Calculated properties

orthorhombic ZrTiMn$_2$Co$_2$ in Imm2 by PBEsol -> volume per atom 12.8 Å3/atom
triclinic C$_7$H$_7$BrN$_2$S in P$\bar{1}$, pressurized to 3 GPa by HSE06+D3 -> volume per atom 10.2 Å3/atom [observed: C7H7BrN2S (P-1) at ambient pressure: volume = 11.90 Å³/atom (100 K, diffraction)]
tetragonal Ir$_3$NiCu$_2$ in P4mm by PBEsol -> volume per atom 12.7 Å3/atom
hexagonal Cu$_{10}$AlIn in P$\bar{6}$2m, biaxially strained by -1% in the (0001) plane by PET-OMat-S (machine-learned potential) -> volume per atom 12.7 Å3/atom
trigonal Pb$_2$TeSe$_6$ in P$\bar{3}$1m by rev-vdW-DF2 -> volume per atom 26.2 Å3/atom
tetragonal SrZn$_6$ in P4/mmm by PBEsol -> volume per atom 19.1 Å3/atom
tetragonal TaVSi$_2$As$_2$ in P4mm, biaxially strained by +1.2% in the (110) plane by LDA -> volume per atom 14.9 Å3/atom
tetragonal AgGa$_6$Sn in P4/mmm by GAM -> volume per atom 19.3 Å3/atom
Y4PSe2O in P2/m by r2SCAN -> volume per atom 21.1 Å3/atom
tetragonal Mn$_3$FeAl$_4$ in P4/mmm by MACE-MPA-0 (machine-learned potential) -> volume per atom 12.9 Å3/atom
tetragonal PdGa$_2$Br$_4$Cl$_2$ in I4/mmm by r2SCAN -> volume per atom 27.2 Å3/atom
rhombohedral MgAl$_2$GeO$_6$ in R$\bar{3}$ by HSE06 -> volume per atom 9.9 Å3/atom
orthorhombic CBrN in Pmmn by rev-vdW-DF2 -> volume per atom 21.8 Å3/atom
orthorhombic LaPdPb$_2$ in Cmcm by r2SCAN -> volume per atom 27.5 Å3/atom
tetragonal Ni$_8$Li in I4/mmm by HSE06 -> volume per atom 11.1 Å3/atom
tetragonal Sc$_5$In$_4$Ge in P4/mmm, biaxially strained by +1.5% in the (110) plane by PET-OMat-S (machine-learned potential) -> volume per atom 22.2 Å3/atom
ZnWO4 in P2/c, -1% uniaxial strain along [001] by HSE06 -> volume per atom 11.1 Å3/atom [observed: unstrained ZnWO4 (P2/c): volume = 11.03 Å³/atom (diffraction)]
trigonal In$_5$AlN$_3$As$_3$ in P3m1 by SevenNet-0 (machine-learned potential) -> volume per atom 21.1 Å3/atom
monoclinic TaNb$_2$Ni$_2$Al$_7$ in Cm, -3% strain applied along the [010] axis by r2SCAN -> volume per atom 14.7 Å3/atom
monoclinic Co$_6$Rh in C2/m by PBEsol -> volume per atom 11.1 Å3/atom
monoclinic Ge$_3$Si in P2$_1$/m, biaxially strained by +1% in the (001) plane by r2SCAN -> volume per atom 22.4 Å3/atom
orthorhombic manganese dioxide (MnO$_2$) in Pnnm, biaxially strained by +1% in the (001) plane by PBEsol -> volume per atom 9.1 Å3/atom [observed: unstrained MnO2 (P42/mnm): volume = 9.25 Å³/atom (diffraction)]
cubic strontium iron tungstate (Sr$_2$FeWO$_6$) in Fm$\bar{3}$m, without spin polarization by PBEsol (remark: doubtful) -> volume per atom 11.5 Å3/atom [observed: Sr2FeWO6 (P21/c): volume = 12.57 Å³/atom (diffraction)]
BeO in P42/mnm, +2% biaxial strain in the (100) plane by SCAN -> volume per atom 7.3 Å3/atom [observed: unstrained BeO (P42/mnm): volume = 6.97 Å³/atom (diffraction)]
SnPt3S4Se4 in P3m1 by rev-vdW-DF2 -> volume per atom 20.7 Å3/atom
monoclinic AlB$_2$N$_3$ in Cm, pressurized to 4.5 GPa by r²SCAN+rVV10 -> volume per atom 8.7 Å3/atom
orthorhombic KNa$_4$Br$_5$ in Immm by AM05 -> volume per atom 29.2 Å3/atom
orthorhombic SrSiOSe$_2$ in P2$_1$2$_1$2$_1$ by r2SCAN -> volume per atom 23.7 Å3/atom
monoclinic strontium superoxide (SrO$_4$) in C2/c by r2SCAN -> volume per atom 12.4 Å3/atom
15R-ZnS in R3m by rVV10 -> volume per atom 20.3 Å3/atom [observed: volume = 19.85 Å³/atom (15-layer polytype, diffraction)]
Sc2GeN in P63/mmc by r2SCAN -> volume per atom 15.4 Å3/atom
orthorhombic Tl$_2$MgFCl$_3$ in Immm by vdW-DF2 -> volume per atom 25.9 Å3/atom